Simulation summary

crystal & symmetry & case & observed & theory & result \\
\hline
ordered GeNI$_{0.5}$Cl$_{0.5}$ & Pc & - & - & rev-vdW-DF2 & computed excess of a free layer's least direct gap over its band gap 0.00 eV; depth of a free layer's highest filled level below the vacuum's 6.56 eV; step in the vacuum level across a free layer 0.00 eV; computed excess of a free layer's band gap over the crystal's 0.38 eV; net moment of a free layer 0 μB per nm² \\
BaF$_7$KPt & P1 & - & - & r2SCAN & computed band gap 3.14 eV \\
AlNiPt$_2$ & P4/mmm & - & - & PBE & density 14.25 g/cm³; energy above competing phases -28 meV/atom; cohesive energy 5.48 eV/atom; states at Fermi level 0.68 per eV per atom \\
AlCu$_3$Lu$_2$ & P6$_3$/mmc & - & - & r2SCAN & density 9.49 g/cm³; energy above competing phases 23 meV/atom; cohesive energy 4.34 eV/atom; states at Fermi level 0.48 per eV per atom \\
CrF$_5$Lu & C2/c & - & - & r2SCAN+U+rVV10 & volume 15.7 Å³ per atom \\
Cr$_3$K$_2$O$_8$Sb & C2/m & - & - & r2SCAN+U & formation energy -2.16 eV per atom \\
BeCuGaSe$_3$ & Cm & - & - & HSE06 & computed band gap 1.78 eV \\
CsFeO$_4$V & I-4 & - & - & r2SCAN & formation energy -2.21 eV per atom \\
F$_4$LiMn & P2$_1$/c & - & - & PBE & density 3.31 g/cm³; energy above competing phases -6 meV/atom; cohesive energy 4.32 eV/atom \\
GaOCl (gallium oxychloride) & Pmmn & - & - & HSE06 & computed least direct gap 5.55 eV \\
AlVO$_4$ (aluminium vanadate) & P-1 & spin-unpolarized & - & r2SCAN & shear modulus 104 GPa; Young's modulus 259 GPa \\
AgCuIn$_2$Te$_4$ & I-4 & - & - & HSEsol & volume 31.1 Å³ per atom \\
VO & Pmmn & - & - & r2SCAN+rVV10 & net magnetic moment 0.00 μB per atom \\
SSiTe & R-3 & - & - & DD-r2SCANH with spin-orbit coupling & computed band gap 3.49 eV \\
KCoF$_3$ (potassium cobalt fluoride) & I4/mcm & - & KCoF3 (Pm-3m): volume = 13.49 Å³/atom (diffraction) & r2SCAN & volume 13.3 Å³ per atom \\
MnNa$_2$S$_4$Sn & I-4 & - & - & r2SCAN & net magnetic moment 0.00 μB per atom \\
KO$_9$P$_3$Zn & P-6c2 & - & - & r2SCAN0 & volume 13.2 Å³ per atom \\
Li5Ga & P-3m1 & - & - & PBE & formation energy -0.15 eV per atom \\
BTa$_2$Te$_2$ & R-3m & - & - & r2SCAN & net magnetic moment 0.00 μB per atom \\
CePt3 & Pm-3m & - & - & r2SCAN & volume 17.8 Å³ per atom \\
Ag$_5$Al$_2$Fe$_3$S$_{10}$ & Pm & - & - & r2SCAN & formation energy -0.60 eV per atom \\
BiTi$_3$ & Pm-3n & - & - & r2SCAN & net magnetic moment 0.66 μB per atom \\
Li$_2$MgSiO$_4$ (lithium magnesium orthosilicate) & Pc & - & Li2MgSiO4 (P21/c): volume = 10.51 Å³/atom (diffraction) & r2SCAN & volume 10.2 Å³ per atom \\
AlHfO$_6$Ta & Fdd2 & - & - & PBE & density 7.07 g/cm³; energy above competing phases 40 meV/atom; cohesive energy 7.14 eV/atom \\
BGdGeRe$_4$ & Cmmm & - & - & r2SCAN & largest atomic moment 7.04 μB; magnetisation 0.00 T; size of the spin polarisation at Fermi level 6 %; lead of parallel spins over the best other order -1 meV per magnetic atom \\
MnFeGa & P-3m1 & - & - & PBE & net magnetic moment 0.13 μB per atom \\
Li$_3$S$_4$V & I-42m & - & - & PBE & density 1.99 g/cm³; energy above competing phases 41 meV/atom; cohesive energy 3.90 eV/atom \\
AgCrP2S6 & P2/c & - & - & PBE & net magnetic moment 0.00 μB per atom \\
Bi$_2$HfMgO$_6$ & R3 & - & - & HSE06 & computed least direct gap 4.31 eV \\
CuGaHf & P-6m2 & - & - & PBE & shear modulus 77 GPa; Young's modulus 193 GPa \\
UBC (uranium borocarbide) & Cmcm & - & - & the Hubbard-I limit (on PBEsol, with multiplets scaled as the lanthanides' are) & f ion's valence in the Hubbard-I limit 4; energy to bring an electron from the filled bands into the f shell, in the Hubbard-I limit 1.1 eV \\
HIrO$_2$ & Pmn2$_1$ & - & - & r2SCAN & formation energy -0.81 eV per atom \\